Simulation summary

Calculations on C10H14N2O5 (P1, triclinic) with r2SCAN+rVV10 yield an electron DOS mass mde of 9.7 m₀, an effective conduction band density of states (300 K) of 7.6e+20 per cm³, a CB1–CB2 separation of 0.26 eV, an effective mass of holes of 7.5 m₀, a hole DOS mass mdh of 9.1 m₀ and an effective DOS Nv (T = 300 K) of 6.9e+20 per cm³.
With DFT (r2SCAN), we obtain for MgPd4Zn (C2/m, monoclinic) a Pd-4d N(EF) per eV per Pd atom of 0.23 and a Zn-3d N(EF) per eV per Zn atom of 0.007.
Calculations on Rh5GaSn2 (Pbam, orthorhombic) with DFT (r2SCAN) yield a R at λ = 450 nm of 53 %, a R at λ = 550 nm of 60 %, a R at λ = 633 nm of 62 % and a R at λ = 650 nm of 63 %.
Calculations on Li2CoMnCl6 (R3, rhombohedral) with r2SCAN+U yield an effective hole mass parallel to the ab plane of 11 m₀ and a hole effective mass along [001] of 6.7 m₀.
Calculations on Y3Au3Bi4 (I-43d) with r2SCAN+rVV10 yield an atomic volume of 25.5 Å³/atom.
With r2SCAN+U shifted to the HSE06 gap, we obtain for BaSrMn2O5 (P4/mmm, tetragonal) an ordinary refractive index at 589 nm of 2.32 and a refractive index at 589 nm for light polarized along c of 2.13.
Calculations on NbO2 (C2/m, monoclinic) with DFT (r2SCAN) yield an incompressibility of 181 GPa. As measured, NbO2 (distorted rutile (alpha), I41/a) has a bulk modulus of 236 GPa (single crystal, ultrasonic measurements).
With hybrid DFT (HSE06), we obtain for Ba2Eu2Sb2O (I4/mmm, tetragonal) a computed smallest valence-to-conduction band separation at the same k-point of 0.28 eV.
With DFT (r2SCAN), we obtain for NiCu2Zn5 (I4/mmm, tetragonal) a density of states at the Fermi energy of 0.30 per eV per atom.
Calculations on SrMg2Ge2 (I4/mmm, tetragonal) with DFT (r2SCAN) (remark: metallic, and in good metals electrons carry most of the heat) yield a B/G ratio of 1.35, a longitudinal elastic wave velocity (vl) of 5.04 km/s, a S-wave velocity VS of 3.08 km/s, an average acoustic velocity of 3.40 km/s, a Debye temperature (ΘD) of 354 K and a minimum phonon thermal conductivity of 0.76 W m-1 K-1.
Calculations on La2IrGa3 (Cm, monoclinic) with DFT (r2SCAN) yield an unscreened free-electron (Drude) plasma energy of 3.14 eV, an unscreened plasma energy (minimum over polarisation directions) of 2.36 eV, a lowest bulk plasmon energy of 13.49 eV, a quasi-static Q_LSPR (−ε1/ε2) at 633 nm of 0.04, a fraction of incident sunlight absorbed by an opaque specimen of 42 % and a fraction of daylight transmitted by a 10-nm-thick film of 25 %.
With DFT (r2SCAN), we obtain for La5Ru2Pd (I4/mcm, tetragonal) a width of the photon-energy range with hyperbolic dispersion of 0.00 eV and an average imaginary part of the interband relative permittivity (800–2500 nm) of 50.
With DFT (r2SCAN), we obtain for CaCuSn4 (Cmcm, orthorhombic) an average atomic basin volume of calcium from Bader analysis of 15.4 Å³, an average atomic basin volume of copper from Bader analysis of 16.2 Å³ and an average atomic basin volume of tin from Bader analysis of 29.7 Å³.
With DFT (r2SCAN), we obtain for SrMgNiZn2 (Imm2, orthorhombic) a ΔHf of -0.13 eV/atom.
Calculations on Ca2CeThAs4 (P2/m, monoclinic) with r2SCAN+rVV10 yield an electron effective mass along the b axis of 14 m₀ and a me* at 2° from [101] of 32 m₀.
Calculations on Cr2GeC (R-3m, rhombohedral) with DFT (r2SCAN) yield an imaginary dielectric function ε2 (interband only) at 3 eV of 15 and an imaginary dielectric function ε2 (interband only) at 5 eV of 11.